We ran r2SCAN on BaAgZn<sub>2</sub>Ga in Imm2, No. 44 and found that its V/N is 22.6 A^3/atom.
When HfNb<sub>2</sub>N in P4/nmm, No. 129 (+2% biaxial strain in the (001) plane) is calculated with OFR2, the V/N is 15.1 A^3/atom.
When Zn<sub>6</sub>HfO<sub>8</sub> in Fm-3m, No. 225 is calculated with r2SCAN+D3(BJ), the V/N is 10.6 A^3/atom.
We ran OFR2 on SrMg3Cd2 in P6/mmm and found that its V/N is 25.3 A^3/atom.
When Ca<sub>2</sub>VN<sub>3</sub> in C2/c, No. 15 is calculated with HSEsol, the V/N is 13.8 A^3/atom.
When ScPtPd<sub>2</sub> in P4/mmm, No. 123 (at 5 GPa) is calculated with mBEEF, the V/N is 15.1 A^3/atom.
When Ba2Cu2Cd2S5 in C2/m (+2% uniaxial strain along [001]) is calculated with PBEsol, the V/N is 22.4 A^3/atom.
When Ca<sub>4</sub>SbTe<sub>2</sub>Cl in I4/mmm, No. 139 is calculated with r2SCAN, the V/N is 31.3 A^3/atom.
We ran SevenNet-0+D3(BJ) (machine-learned potential) on monoclinic Y<sub>2</sub>O<sub>3</sub> in C2/m, No. 12 and found that its V/N is 13.9 A^3/atom. As measured, Y2O3 (Ia-3) has a volume of 14.87 Å³/atom (diffraction).
When BaMgO<sub>2</sub> in P4/mmm, No. 123 is calculated with vdW-DF2, the V/N is 18.2 A^3/atom.
We ran LDA on ScBrI<sub>2</sub> in C2/m, No. 12 (at 1.5 GPa) and found that its V/N is 30.5 A^3/atom.
When CsYO<sub>2</sub> in P6<sub>3</sub>/mmc, No. 194 is calculated with PBEsol, the V/N is 17.9 A^3/atom.
We ran BLYP on CaRhSi in P4/nmm, No. 129 and found that its V/N is 20.7 A^3/atom.
When β1-Cu<sub>3</sub>Al (+1% uniaxial strain along [001]) is calculated with mBEEF, the V/N is 12.0 A^3/atom.
When CsNa<sub>2</sub>SbSeS<sub>3</sub> in Cm, No. 8 is calculated with r2SCAN+SOC, the V/N is 30.9 A^3/atom.
When Nb<sub>3</sub>V<sub>3</sub>Ir<sub>2</sub> in R32, No. 155 is calculated with rMS-RPBEl, the V/N is 15.3 A^3/atom.
When B5N4P in Imm2 is calculated with r2SCAN, the V/N is 7.0 A^3/atom.
When HgCd<sub>4</sub>SeTe<sub>4</sub> in R3m, No. 160 (-0.75% biaxial strain in the (0001) plane) is calculated with PBEsol, the V/N is 32.7 A^3/atom.
When AgGaSSe in R3m, No. 160 is calculated with rVV10, the V/N is 24.8 A^3/atom.
We ran rVV10 on BiSbTe<sub>5</sub> in Cm, No. 8 (-2% uniaxial strain along [010]) and found that its V/N is 37.1 A^3/atom.
When Sc<sub>2</sub>GaN<sub>3</sub> in I4/mmm, No. 139 (at 9 GPa) is calculated with PET-OMat-S (machine-learned potential), the V/N is 10.6 A^3/atom.
We ran r2SCAN on Sr<sub>5</sub>Te<sub>3</sub>SSe in Cm, No. 8 and found that its V/N is 34.2 A^3/atom.
When PdZnAs in F-43m, No. 216 is calculated with MACE-MPA-0 (machine-learned potential), the V/N is 17.8 A^3/atom.
We ran PET-MAD-S 1.6 (machine-learned potential) on GePbS<sub>4</sub> in I-4, No. 82 and found that its V/N is 27.7 A^3/atom.